HfO2: the (−111) surface of monoclinic HfO2 with 3 O and 2 H added, structure f732fa was studied in our DFT code (PBEsol), where its relative energy (starting structure = 0) equals -1.58 eV.

Within VASP (PBEsol with hybrid band edges), Ge:Ga ([Ga] = 10^19.8 cm⁻³) grown at 820 °C (remark: in holes, at the solubility limit) is found to have a log10 of the doping limit in cm⁻³ of 20.60.

The (0001) surface of LiScS2 (R-3m) was studied in r²SCAN, where its γ_surf equals 0.46 J m-2.

D023 ZrAl3(114) was studied in r²SCAN, where its γ_surf equals 1.50 J m-2.

Within the study of a defect (r²SCAN+rVV10, against HSE06's band edges), interstitial H in Cs2PbBr6 (P21/c) is found to have a ΔEf of the defect at midgap under optimal growth conditions for its formation of -0.13 eV.

Within HSE, ⅔ CN + ⅓ Sb on the Si face of 3C-SiC(111) at −1.5% strain is found to have a depth of the valence band maximum below the vacuum level of 9.64 eV and an electron affinity of 7.51 eV.

Within r²SCAN, Hf2NiPt5 (P-62m) is found to have a computed electronic band gap of 0.00 eV.

Ba2CuScO4 (P4/mmm) was studied in r²SCAN, where its heat of formation equals -2.80 eV atom⁻¹.

BiZnO2Cl (P4/nmm) was studied in r²SCAN+D4, where its heat of formation equals -1.17 eV atom⁻¹.

ZrSiTe (I4/mmm) was studied in r²SCAN+rVV10, where its heat of formation equals -0.85 eV atom⁻¹.

rock-salt ZrAs(100) was studied in r²SCAN+rVV10, where its E_vac − EF equals 3.82 eV.

Within vdW-DF3-opt2, La2TeI2 (R-3m) is found to have an ionisation energy of a free-standing layer of 3.99 eV, a vacuum potential step across an isolated monolayer of 0.00 eV, a computed band gap increase from bulk to freestanding monolayer of 0.00 eV and a net magnetic moment per unit area of a freestanding monolayer of 0 μB per nm².

Within our DFT code (PBEsol), Si: silicon with 3 As added and 2 Si removed, in charge state +2, structure 24834e is found to have a relative energy (starting structure = 0) of -0.23 eV.

Within GGA-PBE, hcp Sc(0001) (P63/mmc) is found to have an E_vac − EF of 3.52 eV. Experimentally, Sc (P63/mmc) has a work function of 3.5 eV.

Within our DFT code (PBE), the Ti/BeTe stack on (110) silicon (BeTe thickness: 2 atomic layers) is found to have an energy barrier for electrons of 0.992 eV, a work of separation per unit area of 0.590 J m-2 and a pinning parameter S of 0.17.

GaAsO4 (P21/c) was studied in r²SCAN, where its heat of formation equals -1.63 eV atom⁻¹. Experimentally, GaAsO4 (P3121) has a formation enthalpy of -1.739 eV/atom (298 K).